Sr2InO3Br (P4/nmm) by DD-r²SCANH with spin-orbit coupling → minimum direct energy gap less the fundamental gap with the dielectric-dependent hybrid DD-r²SCANH 0.75 eV
ThHgSe<sub>2</sub> (Amm2) by HSEsol → formation enthalpy -1.3 eV atom⁻¹
GaRbGe<sub>2</sub>S<sub>6</sub> (P1) by HSE06 hybrid DFT → computed E<sub>g</sub>^dir 3.83 eV
CrAlTlF<sub>7</sub> (Pc) by HSE06 hybrid DFT → computed energy band gap 4.4 eV
Co<sub>2</sub>KF<sub>6</sub> (F-43m) by r²SCAN+U → computed E<sub>g</sub>^dir 2.00 eV
VAgF<sub>7</sub> (P2<sub>1</sub>), element: Ag by PBEsol+U+V (U and V by linear response) → PBEsol+U+V max. site moment 0.54 Bohr magnetons
YbLaAs (P4/nmm) by r²SCAN+rVV10 → maximum magnetic moment on an individual atom 0.30 Bohr magnetons, magnetization 0.19 T, absolute value of the spin polarization at E<sub>F</sub> 53 %, energy of the lowest non-ferromagnetic order relative to the ferromagnetic state 6 meV per magnetic atom
YCaNaF<sub>6</sub> (P3) by r2SCAN meta-GGA → modulus of rigidity 48.8 GPa, elastic modulus 124 GPa
ZnNa<sub>2</sub>S<sub>2</sub> (P-42m) by r²SCAN+rVV10 → volume 22 Å3/atom
SiPO<sub>3</sub>N (R3) by r2SCAN meta-GGA → ρ 1.87 g/cm³, energy above the convex hull of competing phases 62 meV per atom, cohesive energy E<sub>c</sub> 5.66 eV atom⁻¹
Hg<sub>2</sub>IrCa<sub>5</sub> (Fmmm) by r2SCAN meta-GGA → magnetic moment 0.0 μB per atom
Ga<sub>2</sub>ZnSiP<sub>4</sub> (I-42m) by HSE06 hybrid DFT → computed energy band gap 2.1 eV
Mg<sub>8</sub>K<sub>9</sub>Sb<sub>7</sub>O<sub>30</sub> (Cm) by r²SCAN+rVV10 → ρ 4.03 g/cm³, energy above the convex hull of competing phases 22 meV per atom, cohesive energy E<sub>c</sub> 4.53 eV atom⁻¹
FeRbF<sub>3</sub> (Cmmm) by r²SCAN+U fit to orders, Monte Carlo → T_N (fit to magnetic configurations) 100 K [experiment: FeRbF3 (cubic perovskite, Pm-3m): Néel temperature 102 K (approximate, Mössbauer spectroscopy)]
Ga<sub>3</sub>Zr (P6<sub>3</sub>/mmc) by r2SCAN meta-GGA → ρ 7.32 g/cm³, cohesive energy E<sub>c</sub> 3.94 eV atom⁻¹, DOS at the Fermi level 0.44 per eV per atom
monoclinic CaSi<sub>2</sub>O<sub>5</sub> by r2SCAN meta-GGA → formation enthalpy -3.1 eV atom⁻¹ [experiment: CaSi2O5 (P-1): formation enthalpy -2483 kJ/mol (by high-temperature oxide melt calorimetry)]
potassium hexafluorotantalate (P4<sub>2</sub>/mcm) by r2SCAN meta-GGA → computed E<sub>g</sub>^dir 7.13 eV
KLiCdS2 (P2/m) by r²SCAN+rVV10 → computed energy band gap 2.5 eV
Na2ZnH4 (I-42d) by HSE06 hybrid DFT → computed energy band gap 4.5 eV
Ti9Mo3Si4B2 (P-62m) by r2SCAN meta-GGA → ρ 5.48 g/cm³, energy above the convex hull of competing phases 62 meV per atom, cohesive energy E<sub>c</sub> 5.64 eV atom⁻¹, DOS at the Fermi level 0.78 per eV per atom
thortveitite-type magnesium pyroarsenate (C2/m) by HSE06 hybrid DFT → volume 12 Å3/atom [experiment: volume 11.77 Å³/atom (diffraction)]
Ga<sub>7</sub>ZnZr<sub>2</sub> (P4mm), spin-restricted by DFT (PBE) → compression modulus 85 GPa
KO3 (Imm2) by r2SCAN meta-GGA (remark: the magnetic order is undecided) → magnetic moment 0.0 μB per atom
A15 trimolybdenum silicide (Pm-3n) by DFT (PBE) → modulus of rigidity 129.1 GPa, elastic modulus 330 GPa [experiment: Young's modulus 295 GPa (A15)]